DFT results

## SiIn (P63mc)
PET-OMAD-S (machine-learned potential) results
atomic volume: 26.4 Å3/atom

## Ta3Mo5 (Pmmm), +3% biaxial strain in the (010) plane
PET-MAD-S 1.6 (machine-learned potential) results
atomic volume: 17.0 Å3/atom

## Au6GaSi2 (#189)
GGA-PBEsol results
atomic volume: 16.5 Å3/atom

## cubic strontium stannate (#221)
TPSS results
atomic volume: 13.7 Å3/atom
lab value: SrSnO3 (Pnma): volume = 13.13 Å³/atom (diffraction)